Calculated properties

formula; symmetry; functional; result; measured
vacancy-ordered double perovskite Cs2SnCl6; Fm-3m; an independent-particle absorption spectrum (r2SCAN+rVV10, shifted to HSE06's gap); "birefringence at 589 nm 0.000; refractive index at 589 nm 1.77; theoretical height of the onset of absorption above the band gap 0.36 eV"; refractive index 1.672 (powder, at 589 nm, grain immersion in white light)
SbPo; Fm-3m; isotropic Eliashberg theory in PBEsol; superconducting temperature by isotropic Eliashberg theory 3.0 K; -
TaInS2; R3m; r²SCAN; net magnetic moment 0.00 μB per atom; -
ThLuAsS; R3m; r²SCAN; theoretical band gap 0.00 eV; -
BaMgGa; P-62m; r²SCAN; "density 4.21 g/cm³; energy above competing phases 74 meV/atom; cohesive energy 2.49 eV/atom; states at Fermi level 0.42 per eV per atom"; -
Tc4TiZr4; I4/mmm; r²SCAN; "density 8.39 g/cm³; cohesive energy 6.20 eV/atom; states at Fermi level 0.797 per eV per atom"; -
Au2CuRb; P6/mmm; r2SCAN+rVV10; net magnetic moment 0.00 μB per atom; -
Zn2PdMg2Pr; Amm2; r²SCAN; "density 5.95 g/cm³; energy above competing phases 52 meV/atom; states at Fermi level 0.57 per eV per atom"; -